Calculated properties

compound	symmetry	theory	remark	mean atomic volume [Å^3/atom]	experimental value
CsCl-type ScAg	-	GGA-PBEsol	-	19.4	volume 19.86 Å³/atom (diffraction)
TiMoAl2	Imm2, orthorhombic	r2SCAN+SOC	-	15.5	-
NdIrInAl3Ga	Fmmm, orthorhombic	GGA-PBEsol	not the ground state	19.1	-
barium zincate	Pna2_1, orthorhombic	HSE06	-	17.2	BaZnO2 (P3121): volume 17.00 Å³/atom (diffraction)
Pd2CuIn	P3m1, trigonal	r²SCAN	-	15.9	-
Pt5Ni	Pm	HSE06	doubtful	15.0	-
ordered Ga0.5Al0.5P0.25Sb0.75	Pmm2, orthorhombic	HSEsol	-	26.1	-
SrYPt2P2	P-3m1, trigonal	PET-OMAD-S (machine-learned potential)	-	20.0	-
Ba3NF3	P2_1/m, monoclinic	HSE06	-	22.9	-
CaTaNb2O8	Cm, monoclinic	r²SCAN	-	14.4	-
Heusler-type trimanganese silicide	-	GGA-PBEsol	doubtful	10.8	volume 11.67 Å³/atom (diffraction)
CaAu2AgAl2	P-3m1, trigonal	SevenNet-0 (machine-learned potential)	-	20.1	-
KNaPdAs2	Cmcm, orthorhombic	r²SCAN	-	24.5	-
ordered W0.4Mo0.6S1.8Se0.2	Cm, monoclinic	r2SCAN+D3(BJ)	-	18.2	-
ytterbium orthovanadate	I4_1/amd, tetragonal	PET-OMat-S (machine-learned potential)	-	13.2	volume 12.87 Å³/atom (diffraction)
BaPdSe2	Cmcm, orthorhombic	optPBE-vdW	-	29.2	-